Computed values

Calculations on trigonal MoTaC2 [P-3m1, trigonal] with GGA-PBE yield a volume of 11.1 Å³/atom. With revPBE+D3(BJ), we obtain for Ag [Fm-3m] a volume of 16.6 Å³/atom. As measured, it has a volume of 17.05 Å³/atom (293 K, diffraction).